orthorhombic Pd2Ga (space group Pnma, no. 62) by DFT-PBE → enthalpy of formation -0.63 eV per atom [measured: formation enthalpy = -193 kJ/mol (give or take 0.021, by high-temperature direct synthesis calorimetry)]
tetragonal CdNi2O4 (space group I4_1/amd, no. 141) by DFT (r2SCAN) → enthalpy of formation -1.12 eV per atom